DFT results

GaScTe3 (Cmc21, #36) by optB88-vdW => computed smallest direct gap 0.277 eV
rock-salt SrO (Fm-3m, #225), under 16 GPa by HSE06@PBE => computed smallest direct gap 4.893 eV; vs measured: SrO (NaCl structure, Fm-3m) at ambient pressure: smallest direct gap 5.79 eV (2 K, at X)
orthorhombic perovskite ScLaO3 by evGW0@r2SCAN => computed smallest direct gap 7.170 eV; vs measured: band gap 6.0 eV (onset of optical conductivity)
Rb2AgInCl6 (Fm-3m), on the lattice of Rb2AgGaCl6 by DD-r2SCANH => computed smallest direct gap 3.733 eV
Ga4AlP4Sb (Imm2), -1% biaxial strain in the (001) plane by DFT-r2SCAN => computed smallest direct gap 1.028 eV
stannite CdCu2GeTe4 by DFT-HSE06 => computed smallest direct gap 0.696 eV
Sc5InGaN7 (R3m) by DFT-HSE06 => computed smallest direct gap 2.574 eV, hole mass (harmonic mean over directions) 0.627 m_e
PdCs2H4 (P42/mnm, #136), uniaxial strain ∥ [001]: +1.2% by DFT-HSE06 => computed smallest direct gap 4.176 eV